Simulation summary

At the r2SCAN level, CoNiSi$_{4}$ (space group Fd-3m, no. 227) shows a cell volume per atom of 12.6 Å^3/atom.
According to r2SCAN+rVV10, CrVO4-type InPO4 (space group Cmcm) has a formation enthalpy of -2.30 eV atom⁻¹.
According to r2SCAN, the (001) surface of Li2Mg6Al (space group C2/m) has an E$_{surf}$ of 0.72 J/m².
According to r2SCAN, against HSE06's band edges, a Na$_{i}$ center in BaTiO$_{3}$ (space group Amm2, no. 38) (remark: with a trapped carrier that spread in a larger cell) has a donor ionization energy of 0.11 eV and a depth of the defect's deepest level from the nearer band edge of 0.11 eV.
According to r2SCAN, Y$_{3}$MgAl$_{2}$ (space group P-3m1, no. 164) has a net magnetic moment μ of 0.00 Bohr magnetons per atom.
According to r2SCAN+rVV10, a V$_{Ga}^{0}$ center in MgGa$_{2}$Te$_{4}$ (space group I-4, no. 82) (in the gallium-rich limit) has an energy of formation of 2.55 eV.
At the r2SCAN level, YB$_{12}$ (space group Fm-3m, no. 225) shows a crystal density of 3.46 g/cm^3, a signed distance to the hull of all other phases (positive above) of -11 meV per atom, an atomisation energy per atom of 6.30 eV atom⁻¹ and a density of states at the Fermi level of 0.07 per eV per atom. Measurements on it find a density of 3.444 g/cm³ (UB12 type, powder, X-ray density).
At the PBEsol ΔSCF, scaled to measurement level, Ba$_{3}$Ta$_{2}$O$_{8}$ (space group R-3m, no. 166) (remark: in a strongly distorted host) shows an estimated lowest 4f→5d absorption energy of Ce³⁺ of 3.59 eV.